DFT results

Compound & Space group & System & Method & Result & experimental value \\
\hline
Si₅C₃Ge₂ & R3m & (0001) plane strained biaxially by -0.5% & DFT-PBEsol & unit cell dimension a 3.226 Å; unit-cell edge length c 44.64 Å; ρ 3.984 g/cm³; average distance from each atom to its closest neighbor 1.989 Å; minimum first-shell distance around Ge 2.306 Å; maximum first-shell bond length around germanium 2.403 Å & - \\
Sc₂TaNbRu₄Si₄ & Pm & - & DFT-PBE & unit cell dimension a 6.324 Å; b 4.011 Å; unit-cell edge length c 7.287 Å; ρ 7.909 g/cm³; average distance from each atom to its closest neighbor 2.535 Å; conventional unit cell angle β 90.03 ° & - \\
Ge2ZrTiO6 & R3m & -1.2% uniaxial strain along [0001] & DFT-PBEsol & unit cell dimension a 5.646 Å; unit-cell edge length c 14.09 Å; ρ 4.870 g/cm³; average distance from each atom to its closest neighbor 1.945 Å; minimum first-shell distance around Zr 1.981 Å; maximum first-shell bond length around zirconium 2.224 Å & - \\
NbTi₂TaSi₄ & Pmmm & pressurized to 16 GPa & DFT-r2SCAN & unit cell dimension a 3.485 Å; b 4.309 Å; unit-cell edge length c 7.387 Å; ρ 7.214 g/cm³; average distance from each atom to its closest neighbor 2.519 Å & - \\
VNb₅N₆ & P6̄m2 & - & DFT-PBE & unit cell dimension a 2.957 Å; unit-cell edge length c 16.47 Å; ρ 7.980 g/cm³; average distance from each atom to its closest neighbor 2.183 Å; minimum first-shell distance around V 2.127 Å; maximum first-shell bond length around vanadium 2.127 Å & - \\
B2 MgY & Pm-3m & - & DFT-r2SCAN & unit cell dimension a 3.812 Å; ρ 3.393 g/cm³; average distance from each atom to its closest neighbor 3.301 Å & a = 3.81 Å (diffraction) \\
Ga₃AlO₆ & Cm & (100) plane strained biaxially by +0.5% & DFT-PBE & unit cell dimension a 12.25 Å; b 3.055 Å; unit-cell edge length c 5.868 Å; ρ 5.181 g/cm³; average distance from each atom to its closest neighbor 1.879 Å; minimum first-shell distance around O 1.858 Å & - \\
Cu3TaSe2S2 & Cmm2 & +1% biaxial strain in the (001) plane & DFT-PBEsol & unit cell dimension a 7.750 Å; b 8.014 Å; unit-cell edge length c 5.496 Å; ρ 5.776 g/cm³; average distance from each atom to its closest neighbor 2.346 Å; minimum first-shell distance around Se 2.438 Å & - \\